Computed values

The (100) surface of WP2 (space group C2/m) (11.1 Å film) was studied in DFT (PBEsol), where its γ_surf equals 1.8 J/m2.
Within r2SCAN meta-GGA, cubic SrPbNb2O6 (space group Fm-3m, No. 225) is found to have a density of states within about 0.4 eV of the Fermi energy of 0.316 states/eV per atom.
Within DFT (PBE), neutral sulfur on the antimony site (S_Sb) (site 2 of 2) in triclinic ordered Sb2S1.5Te1.5 (space group P-1, No. 2) (30-atom cell, from the pure elements) (remark: doubtful: it includes the strain energy of another functional's geometry) is found to have a formation energy of 1.4 eV.
Within r2SCAN meta-GGA, Se substituting for Sb (next to 1 Al and 3 In) in InAl3AsSb3 (space group R3m) (8.33% Se) is found to have a unit-cell parameter a of 4.338 Å, a lattice constant c of 42.65 Å, a mean dopant-site bond length (CN = 4) of 2.698 Å and a relative change in volume per atom of -0.622 %.
Within DFT-LDA, nickel replacing copper (Ni_Cu) in tetragonal Sr2CuO4 (space group I4/mmm, No. 139) (1 in 5) (remark: doubtful) is found to have a density of states within about 0.4 eV of the Fermi energy of 0.470 states/eV per atom and a spin polarization near the Fermi level of -9.42 %.
hexagonal Hf2S (space group P63/mmc, No. 194) was studied in WC, where its density of states within about 0.4 eV of the Fermi energy equals 0.433 states/eV per atom.
The (100) facet of orthorhombic ordered Hf0.5Zr0.5Si0.5Ge0.5 (space group Pmn21, No. 31) (5.7 Å film) was studied in DFT (PBE), where its density of states within about 0.2 eV of the Fermi energy equals 0.394 states/eV per atom.
Within rev-vdW-DF2, orthorhombic Ca4InAuN2 (space group Amm2, No. 38) (remark: doubtful: it includes the strain energy of another functional's geometry) is found to have an E_f of -0.8 eV atom⁻¹.
Experiment gives HfN (Fm-3m) a shear modulus of 202 GPa (cubic), a Young's modulus of 498 GPa (rock salt, orientation average from single-crystal elastic constants), a C11 of 679 GPa (295 K, neutron scattering), a C12 of 119 GPa (295 K, neutron scattering) and a C44 of 150 GPa (295 K, neutron scattering). rock-salt HfN (space group Fm-3m) was studied in r2SCAN meta-GGA, where its density of states within about 0.4 eV of the Fermi energy equals 0.297 states/eV per atom, its shear modulus (VRH average) equals 169.0 GPa, its Young's modulus (Voigt–Reuss–Hill average) equals 425.1 GPa, its elastic constant C11 equals 627.0 GPa, its elastic constant C12 equals 124.8 GPa and its elastic constant C44 equals 129.0 GPa.
cubic FeRu3 (space group Pm-3m, No. 221) was studied in PET-OMat-S (machine-learned potential), where its E_f equals 0.2 eV atom⁻¹.
Within DFT (PBE), the (100) surface of TiBrCl (space group P4/nmm) (9.2 Å film) is found to have a max. atomic spin moment m_s of 1.662 μB.
Within DFT-LDA, the (11-20) facet of trigonal MgAl2Si2 (space group P-3m1, No. 164) (6.1 Å film) (remark: doubtful: it includes the strain energy of another functional's geometry) is found to have a γ_surf of 1.1 J/m2.
Antimony replacing germanium (Sb_Ge) (6-fold site) in orthorhombic PtNi3Ge2Si2 (space group Amm2, No. 38) (12.5% Sb) was studied in DFT (PBE), where its density of states within about 0.4 eV of the Fermi energy equals 0.341 states/eV per atom.
Within DFT (PBEsol), the (100) surface of HfTiO4 (space group C2/m) (10.1 Å film) is found to have a mean NN distance of 1.938 Å, a slab thickness between the outermost nuclei of 8.451 Å and a closest atom–atom distance of 1.877 Å.
As measured, TaN (phase not stated) has a work function of 4.3 eV (film, approximate, gate metal). Within DFT (PBEsol), the (10-10) facet of hexagonal TaN (space group P63/mmc, No. 194) (10.0 Å film) is found to have a workfunction of 4.4 eV.
A neutral Cl vacancy in H12CrN4Cl2I (space group C2/m) (40-atom cell, from the pure elements) was studied in SevenNet-l3i5 (machine-learned potential) (remark: doubtful: it relaxed to a cell whose proportions differ from the given one's by over 8%), where its formation energy equals 2.2 eV.
Experiment gives CoFe (phase not stated) a saturation moment per atom of 2.4 μB (293 K). Within WC, rhombohedral CoFe (space group R-3m, No. 166) is found to have a total magnetic moment per atom of 1.9 μB/atom.
Within rev-vdW-DF2, an isolated sheet of monoclinic ordered Sn0.5Ge0.5Se (space group P21/m, No. 11) (2 layers) is found to have a calculated band gap E_g of 0.7 eV.
Within DFT (PBE), cubic NiAsSe (space group P213, No. 198) is found to have a density of states within about 0.4 eV of the Fermi energy of 0.499 states/eV per atom.
Within PBE+rVV10L, the (001) facet of Pt (11.9 Å film) (remark: doubtful) is found to have a density of states within about 0.2 eV of the Fermi energy of 1.945 states/eV per atom.
Within DFT (PBEsol), monoclinic Co2AlBi (space group P21, No. 4) (remark: doubtful) is found to have a density of states within about 0.2 eV of the Fermi energy of 0.608 states/eV per atom.
Within DFT (PBEsol), the (001) surface of Mg2LaNi (space group Cmcm) (8.2 Å film) is found to have a density of states within about 0.2 eV of the Fermi energy of 0.710 states/eV per atom.
FeNi5Ga2N2 (space group I4/mmm) was studied in PET-OMat-S (machine-learned potential), where its E_f equals -0.2 eV atom⁻¹.
Within DFT-LDA, the (10-11) facet of rhombohedral AuCu4 (space group R-3m, No. 166) (4.6 Å film) is found to have a density of states within about 0.2 eV of the Fermi energy of 0.301 states/eV per atom.